{"formula": "WMoSe4", "sg": "Pmma", "case": "free-standing 2D crystal, 4 ML", "xc": "optB88-vdW", "IP [eV]": 5.08}
{"formula": "W2GeSi3", "sg": "Amm2", "case": "(0 1 0) surface plane, slab thickness = 9.2 Å", "xc": "SevenNet-l3i5 (machine-learned potential)", "surface energy [J/m2]": 1.62}
{"formula": "K5Sr2As3", "sg": "I4/mmm", "case": "(1 0 0) surface plane, slab thickness = 10.8 Å", "xc": "DFT-PBEsol", "mean nearest-neighbour distance [Å]": 3.222, "slab thickness between the outermost nuclei [Å]": 8.834, "minimum nearest-neighbour distance [Å]": 3.057}
{"formula": "NbMn", "sg": "Cmmm", "case": "(0 1 0) surface plane, slab thickness = 4.5 Å", "xc": "DFT-PBE", "magnetization M [μB per atom]": 0.42}
{"formula": "KPt2Se3", "sg": "R-3m", "case": "substitutional gold impurity at the platinum site (AuPt) (6-fold site), substitution level 1/8", "xc": "DFT-PBE", "remark": "doubtful", "substitutional energy [eV]": 1.50}
{"formula": "K2Ge2CS", "sg": "P3m1", "case": "(11-20) surface plane, slab thickness = 3.5 Å", "xc": "DFT-PBE", "mean nearest-neighbour distance [Å]": 2.410, "slab thickness between the outermost nuclei [Å]": 3.613, "minimum nearest-neighbour distance [Å]": 1.848}
{"formula": "WMoS2Se2", "sg": "P3m1", "experimental value": "WMoS2Se2 (alloy, P63/mmc): optical gap 1.74 eV (nanostructure, UV-Vis absorbance)", "xc": "HSEsol", "calculated widest band gap in the vicinity of the Fermi level [eV]": 1.132, "calculated energy separation between the highest filled and lowest empty states [eV]": 1.132}
{"formula": "AuCuSn2", "sg": "P-3m1", "case": "(10-10) surface plane, slab thickness = 7.5 Å", "xc": "DFT-PBE", "surface energy [J/m2]": 0.64}
{"formula": "alpha-lithium metaaluminate", "case": "substitutional lead impurity at the aluminum site (PbAl), -0.75% biaxial strain in the (0001) plane (cubic {111}), 1 in 7 substituted", "xc": "DFT-PBEsol", "substitutional energy [eV]": 10.18}
{"formula": "Sn3Se2S4", "case": "sheet", "xc": "DFT (LDA)", "electron affinity χ [eV]": 5.55}
{"formula": "FeNiB2", "sg": "Pmn2_1", "xc": "DFT-PBEsol", "volume [A^3/atom]": 7.7}
{"formula": "Ga2AlAs3", "sg": "Imm2", "case": "(1 0 0) surface plane, slab thickness = 4.0 Å", "xc": "DFT-PBE", "IP [eV]": 5.41}